Calculated properties

r2SCAN run on tetrataenite (NiFe), [001]–[100] shear strain: +3.6% finished: net magnetic moment μ = 1.77 μ_B/atom; vs experimental value: unstrained Fe0.5Ni0.5 (alloy, Fm-3m): saturation moment per atom = 1.69 μB (experimental value quoted from Swartzendruber et al.)
LDA run on FeB₂ (iron diboride) (space group P6/mmm), keeping the MoB₂ lattice finished: net magnetic moment μ = 0.85 μ_B/atom
LDA+SOC run on NiAu (space group P4/nmm), at 8 GPa finished: net magnetic moment μ = 0.20 μ_B/atom
r2SCAN run on FeCo₄ (space group I4/m) finished: net magnetic moment μ = 2.01 μ_B/atom; vs experimental value: Fe0.2Co0.8 (alloy): saturation moment per atom = 1.95 μB
PBEsol run on Heusler GdPd₂In, biaxial ε_∥ = -1%, (001) plane finished: net magnetic moment μ = 1.79 μ_B/atom
r2SCAN run on Co₂Pt₃Cu (space group P4/mmm) finished: net magnetic moment μ = 0.85 μ_B/atom
HISS run on MnCo (space group Pm3̄m) finished: net magnetic moment μ = 3.07 μ_B/atom
PBEsol+SOC run on MnIr (space group Pmma) finished: net magnetic moment μ = 0.00 μ_B/atom
optB88-vdW run on Cu₂MnGeS₂Te₂ (space group Fmm2) finished: net magnetic moment μ = 0.61 μ_B/atom
r2SCAN+rVV10 run on MnAlF₅ (space group Immm) finished: net magnetic moment μ = 0.71 μ_B/atom
r2SCAN+rVV10 run on CoPt₈ (space group I4/mmm) finished: net magnetic moment μ = 0.45 μ_B/atom
HISS run on cubic perovskite strontium ferrate(IV) (space group Pm3̄m), under uniaxial strain of +4.5% in the [001] direction finished: net magnetic moment μ = 0.80 μ_B/atom; vs experimental value: unstrained SrFeO3 (Pm-3m): saturation moment per atom = 0.7 μB (in a saturating field, 4 K, pulsed-field magnetization along [111])